First-principles data

Task: estimate the LDA result for NbSn3S8 [P-3m1] (at 2 gigapascals).
Answer: calculated bandgap 0.0 eV

Task: estimate the HSE06 result for Mg3Pd2Ag3 [P-62m].
Answer: calculated bandgap 0.0 eV

Q: What does PBE0+SOC give for In3GaAl2Sb6 [P-4m2]?
A: The calculated bandgap is 1.3 eV.

Q: What does r²SCAN+rVV10 give for Y2Se3 [P2_1/m]?
A: The calculated bandgap is 1.7 eV.

Q: What does r²SCAN give for InAl3SbAs3 [P3m1] (ε_biax = +3% in the (10-10) plane)?
A: The calculated bandgap is 0.4 eV.

Q: What does r²SCAN give for B2PAs [I-42d] (-4.5% uniaxial strain along [110], other dimensions held)?
A: The calculated bandgap is 0.9 eV.

In experiments on Lu2S3 (R-3c), the band gap is 3.2 eV.
Task: estimate the HSE06 result for Lu2S3 [C2/c].
Answer: calculated bandgap 2.6 eV

Q: What does HSE06 give for Ag3AsSe4 [P-43m] (remark: doubtful)?
A: The calculated bandgap is 0.4 eV.

In experiments on Mg0.5Zn0.5O (alloy), the band gap is 4.5 eV (film).
Q: What does HSE06 give for MgZnO2 [P-6m2] (under uniaxial strain of +2.4% in the [1-100] direction)?
A: The calculated bandgap is 2.9 eV.

Q: What does revPBE0 give for Ag2GeS2Te [Imm2]?
A: The calculated bandgap is 1.7 eV.

Task: estimate the GLLB-SC result for Zn2Cd3SSe4 [Imm2].
Answer: calculated bandgap 1.8 eV

Q: What does HISS give for Pb3SnS4 [R-3m] (+2.4% (0001) biaxial strain, out-of-plane dimension fixed)?
A: The calculated bandgap is 0.7 eV.

Q: What does HSE06 give for SrAl2 [P4/nmm]?
A: The calculated bandgap is 0.0 eV.

Q: What does HSE06 give for SrPdAg4 [P-6m2]?
A: The calculated bandgap is 0.0 eV.

Task: estimate the HSE06 result for VNbC2 [P-6m2].
Answer: calculated bandgap 0.0 eV

Task: estimate the LDA result for Cd3SnTe4 [I-42m].
Answer: calculated bandgap 0.5 eV